K2PtI6 (P4/mnc): theory against experiment

### Lattice constant a
| source | value | notes |
|---|---|---|
| DFT (PBEsol) | 7.381 Å | calculated |
| measured | 7.717 Å | diffraction |

### Lattice constant c
| source | value | notes |
|---|---|---|
| DFT (PBEsol) | 11.87 Å | calculated |
| measured | 11.454 Å | diffraction |

### Volume
| source | value | notes |
|---|---|---|
| CHGNet 0.3.0+D3(BJ) (machine-learned potential) | 35.65 Å³/atom | calculated |
| r2SCAN meta-GGA | 38.92 Å³/atom | calculated |
| DFT-LDA | 33.13 Å³/atom | calculated |
| r2SCAN+rVV10 | 36.99 Å³/atom | calculated |
| rSCAN | 38.88 Å³/atom | calculated |
| PET-OMAD-S (machine-learned potential) | 36.29 Å³/atom | calculated |
| DFT (PBE) | 40.25 Å³/atom | calculated |
| DFT (PBEsol) | 36.31 Å³/atom | calculated |
| measured | 37.90 Å³/atom | diffraction |